Crystal	Symmetry	System	Theory	Remark	Calculated minimum direct energy gap [eV]	lab value
AsP(11-20) slab	R3m, rhombohedral	5.4 Å thin film	DFT (PBEsol)	-	0.536	bulk P0.5As0.5 (alloy, Cmce): band gap 0.26 eV (absorption edge from polarised infrared reflection)
t-HfO2(100) slab	-	7.1 Å thin film	HSE06@PBE	-	5.653	bulk HfO2 (phase not stated): smallest direct gap 5.9 eV
vacancy-ordered double perovskite Cs2TeCl6(111) slab	Fm-3m, cubic	18.1 Å thin film	HSE06@PBE	-	3.553	-
rutile TiO2	P42/mnm	(110) surface, 9.9 Å film	RPBE	-	1.295	bulk TiO2 (rutile, P42/mnm): smallest direct gap 3.2 eV
SnGeSb2Te5(010) slab	Cm, monoclinic	6.2 Å thin film	HSE06 hybrid DFT	-	1.181	-
Cd2AsCl(11-20) slab	P3m1, trigonal	8.9 Å thin film	HSE06 hybrid DFT	-	1.439	-
Y4InN5	Immm, orthorhombic	-	HSE06@PBE	-	2.027	-
WMoSe4	Pmma, orthorhombic	free-standing 2D crystal, 4L	HSE06 hybrid DFT	-	1.718	bulk WMoSe4 (alloy, P63/mmc): smallest direct gap 1.6 eV (80 K, reflectance)
MoSeTe	P63mc	sheet, 2 layers	rev-vdW-DF2	-	0.727	-
NaCl-type RbBr(110) slab	-	14.5 Å thin film	PBE+D3	-	3.822	bulk RbBr (rocksalt, Fm-3m): band gap 7.4 eV
CsKBr2(11-20) slab	R-3m, rhombohedral	5.0 Å thin film	HSE06@PBE	-	5.167	-
CdZnSSe	R3m	-	HSE06@PBE	-	1.526	Cd0.5Zn0.5S0.5Se0.5 (wurtzite, P63mc): band gap 2.45 eV (film, 300 K, optical transmission)
Sr2TiSnO6(100) slab	I4/m, tetragonal	8.5 Å thin film	DFT (PBEsol)	-	2.319	-
SiGe	P3m1, trigonal	-	DFT (PBE)	-	0.931	-
BaSrO2	P4/mmm	-	r2SCAN meta-GGA	-	2.542	-
Hg2Zn2Se2TeS(11-20) slab	R3m, rhombohedral	10.7 Å thin film	DFT (PBE)	-	0.823	-
WMoS3Te	Pmn21, orthorhombic	free-standing 2D crystal, 1L	HSE06@PBE	-	2.234	-
CdZnBr4	C2/m, monoclinic	free-standing 2D crystal, 1L	HSE06@PBE	-	4.483	-
scheelite-type NaO4I(001) slab	-	8.5 Å thin film	HSEsol	-	4.153	-
MgZnHF3	Cmcm, orthorhombic	-	DFT (PBEsol)	-	5.168	-
Sn4GeSeTe4	R3m	-	HSE06 hybrid DFT	doubtful: the step to a band edge, which was taken from another method's bands, may not hold here	0.654	-
beta-Sn3N4(0001) slab	-	6.9 Å thin film	DFT (PBE)	-	0.267	bulk Sn3N4 (γ, spinel, Fd-3m): band gap 1.55 eV
Sn2S3Se	Cm, monoclinic	-	PBE0@PBE	-	2.628	-
MgHg2Zn3O6(100) slab	C2, monoclinic	15.2 Å thin film	DFT (PBEsol)	-	0.442	-